Computed values

With DFT (PBEsol), we obtain for BAs (P42/mnm) (on the lattice of BP) (remark: doubtful: the gap is so narrow that the bands may be crossed or inverted) a calculated minimum direct energy gap of 0.999 eV. Experiment gives unstrained BAs (zinc blende, F-43m) a smallest direct gap of 4.12 eV (300 K, spectroscopic ellipsometry).